First-principles data

With r2SCAN+rVV10, we obtain for MgHgZn2S4 in I-42m a maximum M$_2$ (longitudinal acoustic mode) of 4.28 10⁻¹⁵ s³/kg, a highest value of the Brillouin figure n⁷p²/(ρv) of 81.5 10⁻⁹ m² s/kg, an orientation-averaged dn/dp of -0.71 10⁻³ per GPa and a max. stress optical coefficient (SOC) of 24.7 per TPa.
Calculations on C54 TiSi2 in Fddd with r2SCAN, for the best-conducting or the mean polarisation (remark: above a zero of ε1 at 1.10 eV that is too damped to count) yield an energy of the first plasmon for the polarisation of highest conductivity or averaged over polarisations of 19.40 eV.
With r2SCAN, we obtain for orthorhombic Nd₃AlGe₃ in Imm2 (remark: 4f levels left out) a calculated E$_{gap}$ of 0.00 eV.
Calculations on Cd$_2$MgSe$_2$S in #36 (temperature: 300, mass of: Cd, mass: 200.6) with Boltzmann equation in r2SCAN+rVV10, with Cd's mass set to 200.6 yield a relative coherence contribution to the lattice thermal conductivity at 300 K (BTE, r2SCAN, one element's mass changed) of 2.02 %, a 4-phonon to total scattering rate ratio τ$_{4ph}$⁻¹/τ$_{tot}$⁻¹ for heat-carrying modes with one element's mass rescaled (phonon BTE, r2SCAN, 300 K) of 21.9 %, a mean free path above which phonons carry half of the heat at 300 K (Boltzmann transport equation, r²SCAN, altered mass for one element) of 169.2 nm, a lattice thermal conductivity along the a axis at 300 K from the Boltzmann transport equation in r2SCAN with the atomic mass of one element changed of 3.25 W/mK, a phonon thermal conductivity along the b axis at T = 300 K from r²SCAN Boltzmann transport calculations with the mass of one atomic species modified of 3.40 W/mK and a κ$_L$ along c at 300 K (r2SCAN BTE, mass of one atomic species changed) of 3.82 W/mK.
Calculations on AlCdAsSe in #160 with r2SCAN+rVV10 yield a magnetic moment per atom of 0.00 μ_B/atom.
With r2SCAN, harmonic, we obtain for MnTi$_2$B$_2$ in #127 a min ω$_{opt}$(Γ) (r2SCAN, < 0 if imaginary) of 177 cm⁻¹, a highest Γ-point phonon frequency without LO-TO splitting (r2SCAN) of 762 cm⁻¹, a lowest r2SCAN vibrational frequency among modes that double the unit cell (negative for an imaginary mode) of 155 cm⁻¹, a wavenumber of the largest imaginary mode at the r²SCAN level (written as negative, 0 if absent) of 0 cm⁻¹, a highest r2SCAN phonon frequency of 762 cm⁻¹ and a r2SCAN phonon frequency averaged over all modes of 404 cm⁻¹.
Calculations on VZrO$_3$ in #161 with r2SCAN+U yield a r2SCAN+U BTE phonon MFP at 50% thermal conductivity accumulation at 300 K of 65.8 nm and a relative weight of four-phonon processes in the scattering of heat-conducting phonons at 300 K (r2SCAN+U Boltzmann transport) of 3.0 %.
Experimentally, Na2O (Fm-3m) has a volume of 14.25 Å³/atom (diffraction). With r2SCAN+U, we obtain for disodium oxide in #225 a V/N of 13.8 Å³/atom.
With HSE06, we obtain for HgCu$_2$SiTe$_3$S in #8 a calculated lowest direct bandgap of 0.95 eV, a ρ$_{calc}$ of 6.17 g/cm³ and an energy above the convex hull of competing phases of 44 meV/atom.
Calculations on a (01-12)-oriented AlCo$_3$Fe$_2$ surface in #164 with r2SCAN yield a work function φ of 4.82 eV.
Calculations on HfNdSbO$_6$ in #149 with r2SCAN yield a shear modulus G of 66 GPa and a tensile modulus of 173 GPa.
Calculations on ZnAlSbTe in R3m (temperature: 300) with HSE06+D3 yield a lattice thermal conductivity along the most conductive direction at 300 K from the Boltzmann transport equation with HSE06 of 18.54 W/mK, an average isotopically pure lattice thermal conductivity at 300 K (BTE, HSE06) of 18.60 W/mK, a relative contribution of four-phonon processes to the scattering of heat-carrying modes at 300 K, from the Boltzmann transport equation with HSE06 of 17.0 %, a phonon mean free path at 50% cumulative lattice thermal conductivity at 300 K (BTE, HSE06) of 137.0 nm, a BTE-calculated a-axis lattice thermal conductivity κ$_L$ at T = 300 K at the HSE06 level of 18.54 W/mK and a bb component of the lattice thermal conductivity tensor at 300 K (BTE with HSE06 force constants) of 18.54 W/mK.
Calculations on a (20-1)-oriented CuNi$_6$Zr$_2$ surface in #12 (no spin) with r2SCAN yield a surface energy γ of 2.21 J/m².
Calculations on NiAg$_2$F$_6$ in #14 (temperature: 300) with Boltzmann equation in r2SCAN yield an average frequency-normalised phonon broadening at 300 K at the r2SCAN level of 5.6 % and a ratio of coherence conductivity κ$_c$ to total lattice thermal conductivity κ$_L$ at 300 K (BTE with the r2SCAN functional) of 29.52 %.
With r2SCAN's bands fitted to HSE06's (with spin-orbit coupling), we obtain for Cd$_2$OS in #122 an electronic band gap used (HSE06 hybrid functional, spin-orbit effects included) of 1.33 eV.
Calculations on Bi3Sb2Te2 in C2/m with G0W0 from r2SCAN yield a τ$_e$ at 2 eV (G₀W₀) of 7.6 fs, an electron inelastic mean free path λ at 2 eV in the G0W0 approximation of 3.3 nm, an electron inelastic mean free path λ at 5 eV in the G0W0 approximation of 1.4 nm, an inelastic lifetime τ of 2 eV holes in the G0W0 approximation of 11.9 fs and a hole IMFP at 2 eV (G0W0) of 6.0 nm.
Calculations on Cs$_2$GeI$_2$Cl$_4$ in #139 with r2SCAN yield an enthalpy of formation of -1.40 eV per atom.
With r2SCAN, we obtain for Sr4V3O10 in I4/mmm a plasma energy (minimum over polarisation directions) of 0.28 eV, an intermediate principal plasma energy normalized to the largest of 1, a flat-surface solar absorptance of 68 %, a visible light transmittance of a film 10 nm thick of 93 %, a negative of the ratio of the real to the imaginary part of the permittivity at 633 nm of 0.00 and a 633 nm reflectivity of 11 %.
Calculations on NaCl-type lanthanum monoxide with r2SCAN yield a r2SCAN Fermi-surface spread of the superconducting gap Δ$_k$, including any spin-orbit correction of 22 %, a defect-free London length λ$_L$ of 43 nm, a coherence length ξ of the defect-free superconductor from r2SCAN, with any correction for spin-orbit interaction of 35 nm, an electron–phonon coupling constant times mean square phonon energy (r2SCAN, including any spin–orbit correction) of 444 meV² and an ω$_{log}$ (r2SCAN, with any SOC correction) of 15.1 meV.
With r2SCAN, we obtain for lanthanum lutetium oxide in #62 a κ$_L$ along a at 300 K (BTE, r2SCAN) of 2.81 W/mK, a κ$_{ph}$(300 K) parallel to b from the Peierls–Boltzmann equation at the r²SCAN level of 2.87 W/mK, a c-axis lattice thermal conductivity at 300 K from the Boltzmann transport equation with r2SCAN of 2.76 W/mK, a phonon mean-free-path at a normalised accumulated thermal conductivity of 0.5 at 300 K (Peierls–Boltzmann equation, r²SCAN) of 38.5 nm, an average lattice thermal conductivity κ$_L$ at 300 K without isotope scattering (Boltzmann transport equation, r2SCAN) of 2.82 W/mK and a 4-phonon to total scattering rate ratio for heat-carrying modes (phonon BTE, r2SCAN, 300 K) of 19.1 %.
With r2SCAN, we obtain for Al$_3$Ni$_2$Sc$_5$ in #63 a ħω_p (r²SCAN) of 2.17 eV, a ρ(300 K) for 8 nm × 8 nm wire from r2SCAN of 96.5 μΩ·cm, a r2SCAN electron-phonon resistivity at 77 K in the Ziman approximation of 12.73 μΩ·cm, a Drude transport lifetime τ$_{tr}$ at T = 300 K of 12.58 fs, a phonon-limited temperature coefficient of resistivity α (r2SCAN, 300 K) of 0.367 % per K and a maximum-to-minimum directional resistivity ratio from the r²SCAN functional of 1.42.
Calculations on a (11-1)-oriented strontium diarsenate surface in #12 with r2SCAN (remark: perhaps lowered by a distortion) yield a surface energy γ of 0.63 J/m².
Calculations on Co$_2$Fe in #139 with r2SCAN yield a width of the photon-energy interval showing hyperbolic behaviour of 0.00 eV, a chroma C* of 6, a lightness L* of 75, an a* (CIE 1976 L*a*b*) of 6, a b* value of 0.0 and a plasma energy (minimum over polarisation directions) of 7.01 eV.
With r2SCAN, we obtain for SnCrAgSe$_2$S$_2$ in #44 a shear modulus G of 27 GPa and a tensile modulus of 72 GPa.
With Boltzmann equation in r2SCAN, with La's mass set to 35, we obtain for half-Heusler BiPdLa (temperature: 300, mass of: La, mass: 35.0) an average lattice thermal conductivity at 300 K (BTE, r2SCAN) with the atomic mass of one element changed of 4.48 W/mK, a phonon thermal conductivity κ$_{ph}$ in the highest-κ direction at 300 K, from the Boltzmann equation with r2SCAN and a modified mass for one element of 4.48 W/mK, a r2SCAN BTE phonon thermal conductivity κ$_{ph}$ in the direction of poorest heat conduction at 300 K, with one element assigned a different mass of 4.48 W/mK, a lattice thermal conductivity anisotropy κ$_{max}$/κ$_{min}$ at 300 K with one element's mass changed (BTE, r2SCAN) of 1.00, an isotopically pure average lattice thermal conductivity at 300 K (r2SCAN, BTE, one element's mass changed) of 4.57 W/mK and a r²SCAN BTE mode-averaged phonon linewidth normalized by frequency at 300 K with mass substitution on one element of 0.90 %.
With r2SCAN+rVV10, we obtain for Zr2Se3S3 in Pm a frequency of the lowest-lying optic mode at the zone centre of 37 cm⁻¹, a highest Γ-point phonon frequency including LO–TO splitting of 423 cm⁻¹ and an average frequency ω$_{avg}$ of the polar lattice vibrations of 117 cm⁻¹.
With PBEsol, we obtain for TaSc$_3$N$_4$ in #65 a shear modulus G of 187 GPa and a tensile modulus of 448 GPa.
With r2SCAN, we obtain for AlYCO in #186 a hole effective mass in the heaviest direction of 3.37 m_0, a splitting between the top two valence bands at the VBM of 0.00 eV, a minimum energy spacing between the highest and second-highest valence bands near the band edge of 0.00 eV and a splitting between the spin-up and spin-down valence band maxima of 0.00 eV.
Calculations on Pd$_6$MnMg$_2$ in #136 with r2SCAN yield a shear modulus G of 47 GPa and a tensile modulus of 126 GPa.
With r2SCAN, we obtain for Rh$_2$Sr$_3$Sb$_2$ in #57 a magnetic moment per atom of 0.00 μ_B/atom.
With r2SCAN, we obtain for SnMgNa$_2$ in #194 an enthalpy of formation of -0.28 eV per atom.
Calculations on the (0001) surface of HfZn3 in P63/mmc with r2SCAN+rVV10 yield a work function φ of 4.02 eV.